DFT results

According to r²SCAN, the (010) surface plane of AgGa₂Al₃ (C2/m, no. 12) (8.7-Å-thick slab) has a work function of 4.02 eV.
According to PBEsol+D3(BJ), the (110) surface plane of Li₂O (lithium oxide) (Fm-3m, no. 225) (11.3-Å-thick slab) has an electron affinity of 1.37 eV.
At the r²SCAN level, the (100) surface plane of HfPd₄Au₄ (I4/mmm, no. 139) (8.6-Å-thick slab) shows a work function of 4.64 eV.
According to GGA-PBEsol, NaSrLaF6 (P3) has a bulk modulus of 69 GPa.
At the r²SCAN+SOC level, the (100) surface plane of Hf₂PtSi₂ (P4/mbm, no. 127) (9.5-Å-thick slab) shows a density of states within about 0.2 eV of the Fermi level of 0.387 states/eV per atom.
According to PET-OMat-S (machine-learned potential), BaCa₃Sr₂Fe₂O₁₂ (P-4, no. 81) has a highest zone-centre vibration of the computed cell of 602.9 cm⁻¹.
According to GGA-PBEsol, the (001) surface plane of ullmannite-type IrBiSe (12.6-Å-thick slab) has an ionization potential of 4.58 eV.
According to r²SCAN, a Li-for-Zn substitution (site 1 of 2) in monoclinic zinc diarsenide (1 out of 8) has a lattice constant a of 9.413 Å, a lattice constant b of 7.754 Å, a lattice constant c of 7.816 Å, a mean distance from the doped site to its 4 nearest neighbours of 2.444 Å and a change in volume per atom of -0.056 %.
According to PET-OMat-S (machine-learned potential), a Mn-for-Zr substitution in Th3P4-type zirconium(IV) nitride (1 out of 12) has a substitution energy of 4.59 eV.
At the rev-vdW-DF2 level, the (010) surface plane of HfPt₃Pd₄ (Immm, no. 71) (4.0-Å-thick slab) shows a computed band gap of 0.00 eV.
At the GGA-PBEsol level, TiV3S8 (Immm) shows a computed band gap of 0.00 eV.
At the r²SCAN level, the (001) surface plane of Zr₂CuSi₄ (Cmcm, no. 63) (5.5-Å-thick slab) shows a work function of 4.34 eV.
At the r²SCAN+D3(BJ) level, the (11-20) surface plane of AgAuCuSn (P3m1, no. 156) (4.2-Å-thick slab) (remark: doubtful) shows a density of states within about 0.2 eV of the Fermi level of 0.339 states/eV per atom.
According to DD-PBE0, a Ru-for-Cu substitution in chalcopyrite CuBS₂ (1 out of 10) has a computed widest gap near the Fermi level of 1.248 eV, a computed gap between filled and empty levels of 1.248 eV, a net spin moment of the cell of 1 μB and a largest spin moment on one atom of 0.666 μB. In the lab, undoped CuBS2 (I-42d) shows a band gap of 3.61 eV (powder, UV-Vis diffuse reflectance).
According to GGA-PBEsol, a neutral Mg vacancy in MgSc₂Au₄Al (R-3m, no. 166) (supercell size: 32 atoms, reference: pure elements) has a defect formation energy of 1.96 eV.
At the r²SCAN level, the (10-10) surface plane of CdZn₂Se₃ (P31m, no. 157) (6.1-Å-thick slab) shows an electron affinity of 3.61 eV.